Computed values

Q: What does PBE+U give for the zirconium vanadium oxide Zr₃VO₈ in Pm-3m?
A: The average DOS within approximately ±0.4 eV of the Fermi level is 0.272 states/eV per atom, the spin polarisation near the Fermi level is 76.07 % and the largest local magnetic moment (spin contribution) is 1.287 μB.

Q: What does PET-OMAD-S (machine-learned potential) give for the potassium sodium gallium phosphide K₂NaGaP₂ in Ibam (-3% uniaxial strain along [010])?
A: The cell volume per atom is 24.7 Å³/atom.
Experimentally, unstrained K2NaGaP2 (Ibam) has a volume of 25.56 Å³/atom (diffraction).

Task: estimate the MACE-MPA-0 (machine-learned potential) result for In₂ScB₃N₆ in P31m.
Answer: E_form -0.22 eV atom⁻¹

Q: What does DFT-LDA give for MoAs in I41md (on the lattice of NbAs)?
A: The average DOS within approximately ±0.2 eV of the Fermi level is 0.757 states/eV per atom, the average electron speed at the Fermi level is 3.318 10⁵ m/s, the GH is 78.85 GPa, the Hill-averaged Young's modulus is 200.9 GPa, the single-crystal elastic constant C11 is 244.3 GPa and the single-crystal elastic constant C12 is 117.4 GPa.

Q: What does r2SCAN meta-GGA give for cryolite-type LuNa₃F₆?
A: The E_form is -3.50 eV atom⁻¹.

Q: What does DFT (PBE) give for the barium aluminum titanium oxide BaAl₂TiO₆ in R32?
A: The E_form is -2.65 eV atom⁻¹.

Task: estimate the PBE+D3(BJ) result for romarchite (SnO) (+0.8% biaxial strain in the (001) plane).
Answer: out-of-plane strain ε⊥ for the (001) orientation -0.541 %

Q: What does DFT-LDA give for epsilon-InSe in P-6m2?
A: The minimum optical phonon frequency ω_min at the Γ point (imaginary modes negative) is 17.90 cm⁻¹.

Q: What does r2SCAN+rVV10 give for Pd3Ni3GeSi2 in Pm (remark: doubtful: it includes the strain energy of another functional's geometry)?
A: The E_form is -0.53 eV atom⁻¹.

Task: estimate the DFT (PBEsol) result for GaAlSe₂Te in R3m.
Answer: calculated band gap Eg 0.00 eV

Q: What does DFT (PBEsol) give for PtNi₃ intermetallic in Cmmm (+3% shear strain between [010] and [100])?
A: The average DOS within approximately ±0.2 eV of the Fermi level is 1.598 states/eV per atom, the spin polarisation near the Fermi level is -67.70 %, the largest local magnetic moment (spin contribution) is 0.754 μB, the strain energy per atom is 4.712 meV atom⁻¹ and the shear stress is 4.279 GPa.

Task: estimate the r2SCAN meta-GGA result for the potassium gadolinium oxide KGdO₂ in R-3m.
Answer: largest local magnetic moment (spin contribution) 6.750 μB

Q: What does DFT (PBE) give for the barium titanium tin oxide Ba₂TiSnO₆ in P4/mmm (-1.6% biaxial strain in the (100) plane) (remark: doubtful)?
A: The effective mass of electrons is 0.70 m0.

Q: What does PBE+D3(BJ)-ATM give for KSrCO3F in P-6m2 (+3% uniaxial strain along [0001]) (remark: doubtful)?
A: The harmonic mean of the directional hole effective masses is 1.902 m0.

Q: What does HSE06 hybrid DFT give for HgCd₃S₃Se in P3m1?
A: The calculated band gap Eg is 0.70 eV.

Task: estimate the PBE+D3(BJ) result for AlB₂P₃ in P-6m2.
Answer: cell volume per atom 15.4 Å³/atom

Task: estimate the r2SCAN+D3(BJ)-ATM result for the bismuth tantalum bromide BiTaBr₈ in P2/m.
Answer: calculated direct gap Eg,dir 0.794 eV

Q: What does DFT (PBEsol) give for Mg2ZrSnO6 in P4/mmm?
A: The effective mass of electrons is 0.27 m0.

Q: What does PBE0@PBE give for GeSi₂N₄ in P2₁/m (-3% biaxial strain in the (001) plane)?
A: The calculated direct gap Eg,dir is 6.031 eV.

Q: What does rigid-ion Morse (force field) give for GeSiO₄ in C2?
A: The cell volume per atom is 17.6 Å³/atom.

Task: estimate the DFT-LDA result for the hafnium palladium sulfide HfPdS₄ in P2/m.
Answer: calculated band gap Eg 0.00 eV

Q: What does GW (G0W0@PBE) give for rock-salt AgCl (started as rocksalt)?
A: The calculated band gap Eg is 2.18 eV.
As measured, it has a band gap of 3.2 eV (rock-salt, 300 K, indirect).

Q: What does DFT (PBEsol) give for GeAs₂S₂Te₂ in Imm2?
A: The cell volume per atom is 23.8 Å³/atom.

Task: estimate the DFT (PBEsol) result for SnGe₄Se₅ in Cm (-1% biaxial strain in the (001) plane).
Answer: strain energy per atom 1.446 meV atom⁻¹ and mean biaxial stress (tension positive) -0.974 GPa

Task: estimate the PET-MAD-S 1.6+D3(BJ) (machine-learned potential) result for the tantalum niobium phosphide TaNbP₂ in Imm2.
Answer: ΔE relative to the C2 configuration -0.326 meV atom⁻¹

Q: What does PBE+U give for γ-V₂CoO₆ in P-1?
A: The E_form is -2.11 eV atom⁻¹.

Task: estimate the vdW-DF-cx result for Ge₄Se₃Te in Pm (-3% biaxial strain in the (001) plane, other dimensions held).
Answer: strain energy per atom 16.56 meV atom⁻¹ and mean biaxial stress (tension positive) -3.730 GPa

Q: What does optB88-vdW give for HgLi₃B₄C₄ in P2/m?
A: The average DOS within approximately ±0.4 eV of the Fermi level is 0.186 states/eV per atom.

Q: What does rev-vdW-DF2 give for the tungsten sulfide WS₃ in P4/nmm?
A: The minimum optical phonon frequency ω_min at the Γ point (imaginary modes negative) is -101.2 cm⁻¹.

Q: What does HSE06@PBE give for B₆N₅Sb in R32?
A: The calculated direct gap Eg,dir is 1.654 eV.

Q: What does MACE-MPA-0 (machine-learned potential) give for Pb2HgGa2O6 in R-3m?
A: The E_form is -1.20 eV atom⁻¹.

Task: estimate the DFT (PBE) result for MgCd4S4Se in I-4m2 (remark: doubtful: it includes the strain energy of another functional's geometry).
Answer: E_form -0.74 eV atom⁻¹